DFT results

crystal; space group; functional; remark; result; experiment
disodium hydrogen phosphate (Na₂HPO₄); Pmn2₁, orthorhombic; r2SCAN meta-GGA; -; "ρ 2.27 g/cc; formation energy ΔEcp relative to the most competing phases 27 meV/atom; E_coh 4.55 eV per atom"; Na2HPO4 (nahpoite, P21/m): density 2.58 g/cm³ (X-ray density from cell)
RaBaZnN₂; P4/mmm, tetragonal; r2SCAN+rVV10; -; calculated VBM–CBM gap 0.6 eV; -
cesium dititanate (Cs₂Ti₂O₅); P4̄3m, cubic; r2SCAN+rVV10; -; E_f -2.8 eV per atom; -
Cs₃BAs₂; C2/c, monoclinic; r2SCAN+rVV10; -; cell volume per atom 40 Å³ per atom; -
MgHfCr₄Ga₂; P4/mmm, tetragonal; r2SCAN+rVV10; -; "maximum local magnetic moment 3.49 μ_B; μ0M 0.00 T; E(lowest non-FM order) − E(FM) -445 meV per magnetic atom"; -
MgAuAl; Pnma, orthorhombic; r2SCAN meta-GGA; -; calculated VBM–CBM gap 0.0 eV; -
Ba₂PbZrO₆; R32, rhombohedral; r2SCAN meta-GGA; -; "ρ 7.28 g/cc; formation energy ΔEcp relative to the most competing phases -1 meV/atom; E_coh 5.72 eV per atom"; -
potassium niobate (KNbO₃); R3̄, rhombohedral; HSE06 hybrid DFT; without LO-TO splitting; highest-frequency Γ mode without LO–TO splitting 806 cm^-1; KNbO3 (orthorhombic perovskite, Amm2): highest zone-centre phonon 601 cm⁻¹ (ceramic, Raman)
SrAl₄; I4/mmm, tetragonal; r2SCAN, for the best-conducting or the mean polarisation; -; lowest plasmon energy ħω_p (highest-conductivity or averaged polarization) 12.86 eV; -
NaTlO; R3̄m, rhombohedral; a calculation of effective masses (r2SCAN on HSE06's structure, without spin-orbit coupling); -; "⟨mh*⟩ 2.16 m_e; electron density-of-states effective mass 0.30 m_e; m*e along the lightest axis 0.24 m_e; heaviest principal electron mass 0.35 m_e; CB to CB+1 separation ΔE at the CBM k-point 3.49 eV; m*_DOS,h 12.41 m_e"; -
cinnabar-type mercury selenide; -; HSE06 hybrid DFT; -; calculated direct gap Eg^dir 1.62 eV; HgSe (F-43m): band gap 0.0 eV (zero-gap material)
Zr; P63/mmc; r2SCAN meta-GGA; -; calculated VBM–CBM gap 0.0 eV; Zr (β (bcc), Im-3m): band gap 0 eV (metallic, no gap)
TiCoGe; P6̄2m, hexagonal; DFT (PBEsol); -; calculated VBM–CBM gap 0.0 eV; -
Re₃SnAs₆; Cmce, orthorhombic; r2SCANh; -; cell volume per atom 17 Å³ per atom; -
CaOs₂Si₂; I4/mmm, tetragonal; DFT (PBEsol); -; "e-ph-limited resistivity at room temperature, minimised over current direction 15.12 μΩ·cm; maximum-to-minimum directional resistivity ratio 5.04; phonon-limited electrical resistivity at 77 K from the Ziman formula 3.17 μΩ·cm; relative temperature coefficient of the electron-phonon resistivity, d(ln ρ)/dT, at room temperature 0.37 % per K; electron momentum relaxation time at room temperature (Drude model) 17.2 fs; DFT-PBEsol intraband plasma frequency 3.71 eV"; -
ordered Cd₀.₅Zn₀.₅GeO₃; C2/c, monoclinic; HSE06 hybrid DFT; -; E_f -1.6 eV per atom; -